PBE+D3(BJ) gives PtPb₂ in I4/mmm, no. 139 (remark: without LO-TO splitting) a top zone-centre optical mode of 104 cm-1.

DFT-PBE gives Sn₃SSe₂ in Immm, no. 71 a lowest ω_opt(Γ) (< 0 if imaginary) of -78.35 cm-1.

GFN1-xTB (tight binding) gives WZ indium monophosphide (remark: without LO-TO splitting) a top zone-centre optical mode of 336 cm-1. Experimentally, InP (zinc blende (B3), F-43m) has a highest zone-centre phonon of 306.9 cm⁻¹ (confocal micro-Raman).

r2SCAN+D3(BJ)-ATM predicts that WNbS₂Se₂ in P3m1, no. 156 (remark: doubtful: it includes the strain energy of another functional's geometry) has an enthalpy of formation of -0.9 eV atom⁻¹.

DFT-PBE gives TiCO₄ in Cmmm, no. 65 (lattice fixed to that of TiSiO₄) an average DOS within approximately ±0.2 eV of the Fermi level of 0.104 states/eV per atom.

DFT-PBEsol predicts that CaAl₂ in Fd3̄m, no. 227 (lattice fixed to that of BaAl₂) has a nearest-neighbor distance averaged over all atoms of 3.138 Å and an average distance from the Ca site to its 16 nearest neighbors of 3.518 Å.

DFT-PBEsol gives Ti2O3 in R-3c (on the lattice of In2O3) (remark: doubtful) an average DOS within approximately ±0.2 eV of the Fermi level of 0.172 states/eV per atom.

HSE06@PBE gives K₂NaGaP₂ in Ibam, no. 72 (under uniaxial strain of -1.5% in the [010] direction) a computed direct band gap of 2.049 eV.

r2SCAN+D3(BJ) gives Mo4S7Se in Cm (+1.6% biaxial strain in the (100) plane) an E_strained − E_unstrained of 7.589 meV/atom and an avg. in-plane stress (+ = tension) of 4.267 GPa.

DFT (LDA) gives alpha-cristobalite silicon(IV) oxide (at p = 5 GPa) a directional harmonic mean hole mass ⟨1/mh*⟩⁻¹ of 1.855 m0.

PBE+D3(BJ) gives SnNb₂S₆ in P3̄m1, no. 164 a bulk elastic modulus of 46 GPa.

PBE+rVV10L predicts that CaMgNH in I4̄m2, no. 119 has a directional harmonic mean hole mass ⟨1/mh*⟩⁻¹ of 1.034 m0.